Calculated properties

Compound; Symmetry; Theory; Remark; Result; experimental value
Mn4 O5 Sr1; C2; r2SCAN+U; -; "largest atomic magnetic moment 4.01 μ_B; magnetization 0.41 T; energy change from FM to the most stable non-FM ordering -132 meV per magnetic atom"; -
AgPtF6; P-1; r2SCAN; -; "largest atomic magnetic moment 0.48 μ_B; magnetization 0.00 T; energy change from FM to the most stable non-FM ordering -1 meV per magnetic atom"; -
hexagonal CsNiF3; -; r2SCAN+U; -; "largest atomic magnetic moment 1.73 μ_B; energy change from FM to the most stable non-FM ordering 0.0 meV per magnetic atom"; ordered moment = 2.26 μB (for Ni, neutron diffraction)
Co1 Hf4 P1; P6_222; r2SCAN; -; "largest atomic magnetic moment 1.24 μ_B; magnetization 0.00 T; absolute value of the spin polarization at E_F 0.0 %; energy change from FM to the most stable non-FM ordering -79 meV per magnetic atom"; -
Co3Fe2F15; C2/c; r2SCAN+U; -; "largest atomic magnetic moment 4.08 μ_B; magnetization 0.00 T; energy change from FM to the most stable non-FM ordering -134 meV per magnetic atom"; -
Br1 Mn1 S2 Sb1; C2/m; r2SCAN+rVV10; -; "largest atomic magnetic moment 4.38 μ_B; magnetization 0.00 T; energy change from FM to the most stable non-FM ordering -28 meV per magnetic atom"; -
Fe1 Sb1 Ti1 V1; F-43m; r2SCAN; -; "largest atomic magnetic moment 2.68 μ_B; magnetization 0.72 T; absolute value of the spin polarization at E_F 6 %; energy change from FM to the most stable non-FM ordering 47 meV per magnetic atom"; -
Fe1 Na2 O6 Te1; C2; r2SCAN+U; the magnetic order is undecided; "largest atomic magnetic moment 3.45 μ_B; magnetization 0.38 T; energy change from FM to the most stable non-FM ordering 0.0 meV per magnetic atom"; -